At the PBE level, InNi2Sb in Immm, #71 (P = 4 GPa) (remark: without LO-TO splitting) shows an ω_max(Γ) of 154 cm-1.
At the CHGNet 0.3.0+D3(BJ) (machine-learned potential) level, Al4Te2SeS in P3m1 (-1.5% biaxial strain in the (0001) plane) (remark: without LO-TO splitting) shows an ω_max(Γ) of 416 cm-1.
According to PBE, Li2O6SbTa in R-3, #148 (remark: without LO-TO splitting) has an ω_max(Γ) of 815 cm-1.
At the PBEsol level, AgSe in F-43m, #216 (remark: without LO-TO splitting) shows an ω_max(Γ) of 164 cm-1.
According to PBE, tetragonal zircon bismuth vanadate in I41/amd, #141 (-2.4% axial strain in the [110] direction) (remark: without LO-TO splitting) has an ω_max(Γ) of 842 cm-1. Experiment gives unstrained BiVO4 (I41/amd) a highest zone-centre phonon of 858 cm⁻¹ (Raman).
According to PBE, rock-salt scandium nitride in Fm-3m, #225 (remark: without LO-TO splitting) has an ω_max(Γ) of 283 cm-1. In the lab, ScN (Fm-3m) shows a highest zone-centre phonon of 340.7 cm⁻¹ (film, spectroscopic ellipsometry).
According to TPSS, O4SiSn in Pc, #7 (remark: without LO-TO splitting) has an ω_max(Γ) of 1071 cm-1.
At the r2SCAN level, O8SiSnZn4 in I-4, #82 (remark: without LO-TO splitting) shows an ω_max(Γ) of 868 cm-1.
At the PBE+D3(BJ) level, MoS8W3 in P-6m2, #187 (-0.5% axial strain in the [1-100] direction) (remark: without LO-TO splitting) shows an ω_max(Γ) of 468 cm-1.
At the MACE-MPA-0 (machine-learned potential) level, a 2D sheet of tungsten disulfide (biaxial in-plane strain ε = +1.5%) (remark: without LO-TO splitting) shows an ω_max(Γ) of 412 cm-1.
At the PET-OMat-S (machine-learned potential) level, Al2Co in P-3m1, #164 (remark: without LO-TO splitting) shows an ω_max(Γ) of 344 cm-1.
At the SevenNet-l3i5 (machine-learned potential) level, AlCr2SnTi4 in R-3m, #166 (remark: without LO-TO splitting) shows an ω_max(Γ) of 350 cm-1.